DFT results

* LaAgOSe in P4/nmm, no. 129: derived from AMSET without the carriers' screening of phonons (r2SCAN's bands fitted to HSE06's, with spin-orbit coupling), and from the phonons' Boltzmann equation (r2SCAN) peak figure of merit with holes at 900 K for the lattice scaled from 300 K 0.454
* CuIn5S8 in C2: r2SCAN+rVV10 net moment 0.0 μB/atom
* RbPO2F2 in Pnma, (210) surface: r2SCAN meta-GGA ionization energy 7.3 eV
* Nb₄AlC₂ in P6₃/mmc, no. 194: GGA-PBEsol net moment 0.0 μB/atom
* PtTe₅ in P2/m, no. 10: linear response in PBEsol electron-phonon coupling λ 0.40
* MgZnSnO₄ in Imma, no. 74, (110) slab: r2SCAN meta-GGA ionization energy 6.3 eV
* cubic spinel CdIn₂O₄: derived from AMSET without the carriers' screening of phonons (r2SCAN's bands fitted to HSE06's, with spin-orbit coupling), and from the phonons' Boltzmann equation (r2SCAN) peak figure of merit with electrons at 900 K for the lattice scaled from 300 K 0.0498
* LiAlSe₂ in I-42d, no. 122: Slack's formula on r2SCAN+rVV10's elastic constants lattice thermal conductivity at 300 K by Slack's formula 2.3 W/(m K)
* Sc8As4S3 in C2/m: Meep, on r2SCAN wire-grid extinction ratio at 248 nm 30.3 dB, wire-grid transmittance at 248 nm 44 %
* LaRhTeO₆ in P-31c, no. 163: r2SCAN+rVV10 net moment 0.0 μB/atom
* Sr3Al2Ge2 in Immm: r2SCAN meta-GGA energy of formation -0.6 eV/atom
* Fe₁₃Sn₂ in P-1, no. 2: r2SCAN meta-GGA density 8.29 g/cm³, energy above competing phases 48 meV/atom, cohesive energy 4.43 eV/atom, states at Fermi level 0.53 per eV per atom
* Ba2NiZn in Amm2: r2SCAN+rVV10 volume 33 Å³/atom
* NaMgBO3 in C2/c: HSE06 hybrid DFT calculated band gap 5.8 eV
* YbAu₂ in I4/mmm, no. 139: r2SCAN meta-GGA largest atomic moment 0.34 μB, magnetisation 0.00 T, size of the spin polarisation at Fermi level 0.00 %, lead of parallel spins over the best other order -12 meV per magnetic atom
* Sm2Ru in Pnma: r2SCAN meta-GGA volume 25 Å³/atom
* PdSi in P213: isotropic Eliashberg theory in r2SCAN superconducting temperature by isotropic Eliashberg theory 0.1 K; vs lab value: PdSi (B31, Pnma): superconducting temperature 0.93 K
* spinel CdAl₂O₄ in Fd-3m, no. 227: a photodiode's simulation (drift-diffusion, with HSE06's gap and AMSET on r2SCAN's bands) bandwidth-efficiency product 0.00 GHz, quantum efficiency at 355 nm 0.00 %
* Fe5Ga2Si in C2/m, double counting: fixed, bands: r2scan, kelvin: 600: r2SCAN+DMFT at 600 K with a fixed double counting resistivity's change with a tenth of the assumed scattering rate 7 %, paramagnet's electronic thermal conductivity at 600 K by DMFT 11.7 W/(m K)
* Sn₅Te₆ in C2/m, no. 12, (110) slab: r2SCAN meta-GGA work function 4.7 eV
* MnNi4Zn3 in I4/mmm: r2SCAN meta-GGA density 8.59 g/cm³, energy above competing phases 30 meV/atom, cohesive energy 3.52 eV/atom, states at Fermi level 0.33 per eV per atom
* monazite-type BiPO₄ in P2₁/c, no. 14: r2SCAN+rVV10 density 6.89 g/cm³, energy above competing phases -104 meV/atom, cohesive energy 5.07 eV/atom; vs lab value: BiPO4 (P21/m): density 6.323 g/cm³
* ThSc₂Co₉ in R-3m, no. 166, (11-26) slab: r2SCAN meta-GGA work function 3.8 eV
* CdIn₄I₆ in P4/mnc, no. 128: r2SCAN meta-GGA volume 37 Å³/atom; vs lab value: volume 36.39 Å³/atom (diffraction)